We ran DFT (PBEsol) on ordered LiBa0.5Sr0.5Sb (space group P-3m1) and found that its elastic modulus C13 is 22.22 GPa, its elastic modulus C33 is 43.25 GPa, its elastic modulus C44 is 30.00 GPa, its ν_VRH is 0.193, its polycrystalline longitudinal sound velocity is 3.869 km s⁻¹ and its polycrystalline shear wave velocity is 2.385 km s⁻¹. We ran hybrid DFT (HSE06) on HgS (space group P42/mnm) and found that its cell volume per atom is 27.2 Å³ per atom. Experimentally, HgS (F-43m) has a volume of 25.05 Å³/atom (diffraction). When SrLiAs (space group P63/mmc) is calculated with EV93, the hole eff. mass (directional harmonic avg.) is 0.286 m_e. We ran TM on Ir2Si (space group Fm-3m) and found that its density of electronic states g(E) within roughly 0.2 eV on either side of the Fermi level is 0.814 states/eV per atom and its avg. Fermi velocity vF is 6.548 10⁵ m/s.